{"formula": "RbMgZnBO3Br2", "sg": "R3", "xc": "PBE0", "computed smallest direct gap [eV]": 6.267, "shear modulus (Hill average) [GPa]": 13.59, "Young's modulus (Hill average) [GPa]": 35.86, "elastic constant C11 [GPa]": 84.56, "elastic constant C12 [GPa]": 31.71, "elastic constant C13 [GPa]": 18.61}
{"formula": "Mg2La2Ag3AuAl2", "sg": "C2", "xc": "DFT (PBEsol)", "remark": "without LO-TO splitting", "highest zone-center phonon [cm-1]": 283}
{"formula": "Na2MgZrTe4", "sg": "P2/m", "xc": "DFT (PBEsol)", "shear modulus (Hill average) [GPa]": 17.12, "Young's modulus (Hill average) [GPa]": 43.78, "Poisson's ratio (Hill average)": 0.278, "longitudinal speed of sound in a polycrystal [km/s]": 3.362, "transverse speed of sound in a polycrystal [km/s]": 1.863, "elastic Debye temperature [K]": 202.8}
{"formula": "YAs2P", "sg": "Pm", "xc": "WC", "density of states within about 0.2 eV of the Fermi level [states/eV per atom]": 0.080}
{"formula": "In4Al2AsSb5", "sg": "P3m1", "xc": "DFT (PBEsol)", "shear modulus (Hill average) [GPa]": 22.93, "Young's modulus (Hill average) [GPa]": 59.26, "elastic constant C11 [GPa]": 82.08, "elastic constant C12 [GPa]": 33.49, "elastic constant C13 [GPa]": 27.31, "elastic constant C33 [GPa]": 87.66}
{"formula": "Na2TlBiBr6", "sg": "R3", "xc": "r2SCAN+D4", "electron effective mass [m_e]": 1.26}
{"formula": "ordered GaP0.8Sb0.2", "sg": "Imm2", "case": "+0.5% biaxial strain in the (100) plane", "xc": "DFT (PBEsol)", "volume [Å³/atom]": 22}
{"formula": "ScAgSe2", "sg": "R3m", "case": "+3% uniaxial strain along [0001]", "xc": "DFT-LDA", "energy relative to the unstrained cell [meV/atom]": 6.357, "uniaxial stress, positive in tension [GPa]": 3.107}
{"formula": "BaBePH", "sg": "P3m1", "xc": "DFT (PBEsol)", "shear modulus (Hill average) [GPa]": 47.94, "Young's modulus (Hill average) [GPa]": 115.1, "elastic constant C11 [GPa]": 132.2, "elastic constant C12 [GPa]": 25.66, "elastic constant C13 [GPa]": 37.51}
{"formula": "ZrPd2Au", "sg": "I4/mmm", "xc": "PET-OMat-S (machine-learned potential)", "shear modulus (Hill average) [GPa]": 64.56, "Young's modulus (Hill average) [GPa]": 170.8, "elastic constant C11 [GPa]": 219.3, "elastic constant C12 [GPa]": 142.0, "elastic constant C13 [GPa]": 125.7, "elastic constant C33 [GPa]": 223.0}
{"formula": "Co2N", "sg": "Pnnm", "xc": "PET-OMAD-S (machine-learned potential)", "volume [Å³/atom]": 9, "lab value": "volume = 9.52 Å³/atom (diffraction)"}
{"formula": "MgZn3Se2Te2", "sg": "C2", "xc": "DFT (r2SCAN)", "mean electronic relative permittivity": 6.461, "long-wavelength refractive index (mean over directions)": 2.542}
{"formula": "CoPt2Sn", "sg": "P4/mmm", "case": "on the lattice of RhPt2Sn", "xc": "hybrid DFT (HSE06)", "remark": "doubtful: the run may have ended in a false, metastable or unconverged electronic or spin state", "density of states within about 0.2 eV of the Fermi level [states/eV per atom]": 0.240, "spin polarisation near the Fermi level [%]": 11.21, "largest spin moment on one atom [μB]": 1.969}
{"formula": "Cs2NaTa3O9", "sg": "P-3m1", "xc": "DFT (r2SCAN)", "remark": "doubtful", "hole mass (harmonic mean over directions) [m_e]": 1.518}
{"formula": "TaNbPt2Pd8", "sg": "C2/m", "xc": "DFT (r2SCAN)", "mean distance from Nb to its 12 nearest neighbours [Å]": 2.765, "mean distance from Ta to its 12 nearest neighbours [Å]": 2.761}
{"formula": "TaVN", "sg": "P-3m1", "xc": "PET-MAD-S 1.6 (machine-learned potential)", "bulk modulus [GPa]": 242}
{"formula": "ordered SnS1.75Se0.25", "sg": "R3m", "xc": "DFT (PBEsol)", "shear modulus (Hill average) [GPa]": 26.34, "Young's modulus (Hill average) [GPa]": 64.90, "elastic constant C11 [GPa]": 78.12, "elastic constant C12 [GPa]": 22.27, "elastic constant C13 [GPa]": 18.82}
{"formula": "ordered AlP0.8Sb0.2", "sg": "I-4m2", "xc": "vdW-DF3-opt2", "volume [Å³/atom]": 22}
{"formula": "Sc3InN4", "sg": "I4/mmm", "xc": "DFT (PBEsol)", "lowest optical phonon at the zone centre (negative if imaginary) [cm⁻¹]": 169.2, "mean lattice thermal conductivity at 300 K [W/(m K)]": 16.36, "lattice thermal conductivity across the c axis at 300 K [W/(m K)]": 17.21, "lattice thermal conductivity along the c axis at 300 K [W/(m K)]": 14.67, "mean lattice thermal conductivity at 300 K with a single isotope of each element [W/(m K)]": 16.37}
{"formula": "Sc3VP4", "sg": "P3m1", "xc": "PET-OMat-S (machine-learned potential)", "formation energy [eV/atom]": -1.2}
{"formula": "Cs2CaCdP2", "sg": "P-4m2", "xc": "N12", "electron effective mass [m_e]": 0.20}
{"formula": "HgCuSTe", "sg": "R3m", "xc": "MACE-MPA-0 (machine-learned potential)", "remark": "without LO-TO splitting", "highest zone-center phonon [cm-1]": 265}
{"formula": "Mg2CdZnTe3Se", "sg": "Pmm2", "xc": "DFT (PBEsol)", "formation energy [eV/atom]": -0.7}
{"formula": "Ba2IrZnO6", "sg": "Fm-3m", "xc": "SCAN+rVV10", "remark": "not the ground state", "magnetic moment [μB/atom]": 0.3}